Simulation summary

Al2GaNP2 (space group P3m1), at 1.5 GPa by PET-OMAD-S+D3(BJ) (machine-learned potential) (remark: without LO-TO splitting) => highest optical phonon frequency at Γ 695 cm⁻¹
w-boron nitride, +2% biaxial strain in the (10-10) plane by PET-OMat-S (machine-learned potential) (remark: without LO-TO splitting) => highest optical phonon frequency at Γ 1085 cm⁻¹ [expt.: unstrained BN (hexagonal, AA' stacking, P63/mmc): highest zone-centre phonon = 1366 cm⁻¹ (Raman spectroscopy)]
lutetium orthotantalate (space group Cmmm) by SevenNet-l3i5 (machine-learned potential) (remark: without LO-TO splitting) => highest optical phonon frequency at Γ 788 cm⁻¹
Sn2Ge3Si3 (space group P3m1), at 8 GPa by LDA (remark: without LO-TO splitting) => highest optical phonon frequency at Γ 460 cm⁻¹
GeHf2O6 (space group C222) by PBE (remark: without LO-TO splitting) => highest optical phonon frequency at Γ 958 cm⁻¹
Co2PtNiSi4 (space group Pm) by GFN1-xTB (tight binding) (remark: doubtful: it relaxed to a cell whose proportions differ from the given one's by over 8%; without LO-TO splitting) => highest optical phonon frequency at Γ 400 cm⁻¹
Hg3ZnSeTe3 (space group R3m) by PET-MAD-S 1.6 (machine-learned potential) (remark: without LO-TO splitting) => highest optical phonon frequency at Γ 211 cm⁻¹
ordered Ge0.75Si0.25 (space group R3m), -2.25% biaxial strain in the (0001) plane by GFN1-xTB (tight binding) (remark: without LO-TO splitting) => highest optical phonon frequency at Γ 345 cm⁻¹